Simulation summary

Calculations on BiPoI (P3m1, trigonal) with r²SCAN+rVV10 (remark: without LO-TO splitting) yield a highest zone-center phonon of 136 cm-1. With r²SCAN+rVV10, we obtain for PbRaBr$_{4}$ (P4/mmm, tetragonal) (remark: without LO-TO splitting) a highest zone-center phonon of 131 cm-1. With r2SCAN meta-GGA, we obtain for TiOF2 (P2/m) (remark: without LO-TO splitting) a highest zone-center phonon of 947 cm-1. Calculations on MoScBiO$_{6}$ (Pca2$_{1}$, orthorhombic) with r2SCAN meta-GGA (remark: without LO-TO splitting) yield a highest zone-center phonon of 913 cm-1. Calculations on PbIF (Pnma, orthorhombic) with r²SCAN+rVV10 (remark: without LO-TO splitting) yield a highest zone-center phonon of 274 cm-1. Calculations on TiPdSr$_{2}$O$_{6}$ (P6$_{3}$/mmc, hexagonal) with r2SCAN meta-GGA (remark: without LO-TO splitting) yield a highest zone-center phonon of 841 cm-1. With r2SCAN meta-GGA, we obtain for UO$_{6}$S (P4$_{2}$/m, tetragonal) (remark: without LO-TO splitting) a highest zone-center phonon of 1193 cm-1. With r2SCAN meta-GGA, we obtain for ScRbTe$_{2}$ (R-3m, rhombohedral) (remark: without LO-TO splitting) a highest zone-center phonon of 235 cm-1. With r²SCAN+rVV10, we obtain for InLaTe$_{2}$ (R-3m, rhombohedral) (remark: without LO-TO splitting) a highest zone-center phonon of 143 cm-1. With r2SCAN meta-GGA, we obtain for Ta$_{2}$SnO$_{6}$ (C2/c, monoclinic) (remark: without LO-TO splitting) a highest zone-center phonon of 918 cm-1. Calculations on SnLa$_{2}$S$_{4}$ (Cc, monoclinic) with r²SCAN+rVV10 (remark: without LO-TO splitting) yield a highest zone-center phonon of 284 cm-1. Calculations on BiAgRb$_{2}$Br$_{6}$ (I4/m, tetragonal) with r²SCAN+rVV10 (remark: without LO-TO splitting) yield a highest zone-center phonon of 173 cm-1. With r2SCAN meta-GGA, we obtain for SmTaO4 (C2/c) (remark: without LO-TO splitting) a highest zone-center phonon of 818 cm-1. With r2SCAN meta-GGA, we obtain for galena (PbS) (remark: without LO-TO splitting) a highest zone-center phonon of 41 cm-1. Experimentally, PbS (Fm-3m) has a highest zone-centre phonon of 65.04 cm⁻¹ (300 K, zone-centre TO phonon). Calculations on Te3O8 (C2) with r²SCAN+rVV10 (remark: without LO-TO splitting) yield a highest zone-center phonon of 820 cm-1. With r²SCAN+rVV10, we obtain for TlI$_{3}$ (C2/m, monoclinic) (remark: without LO-TO splitting) a highest zone-center phonon of 116 cm-1. With r2SCAN meta-GGA, we obtain for Na2Nb2(P2O7)3 (P63/m) (remark: without LO-TO splitting) a highest zone-center phonon of 1331 cm-1. With r2SCAN meta-GGA, we obtain for Ta$_{2}$AgCsO$_{6}$ (R3m, rhombohedral) (remark: without LO-TO splitting) a highest zone-center phonon of 876 cm-1. Calculations on MgLa$_{2}$BaO$_{5}$ (I4/mcm, tetragonal) with r2SCAN meta-GGA (remark: without LO-TO splitting) yield a highest zone-center phonon of 623 cm-1. Calculations on Tl$_{2}$SiSe$_{3}$ (P-1, triclinic) with r²SCAN+rVV10 (remark: without LO-TO splitting) yield a highest zone-center phonon of 456 cm-1. Calculations on TaIrBa$_{2}$O$_{6}$ (Fm-3m, cubic) with r²SCAN+rVV10 (remark: without LO-TO splitting) yield a highest zone-center phonon of 819 cm-1. Calculations on CaHF (F-43m, cubic) with r2SCAN meta-GGA (remark: without LO-TO splitting) yield a highest zone-center phonon of 922 cm-1. With r2SCAN meta-GGA, we obtain for La2O2Se (P-3m1) (remark: without LO-TO splitting) a highest zone-center phonon of 391 cm-1. With r2SCAN meta-GGA, we obtain for Na2GeO3 (Cmc21) (remark: without LO-TO splitting) a highest zone-center phonon of 802 cm-1.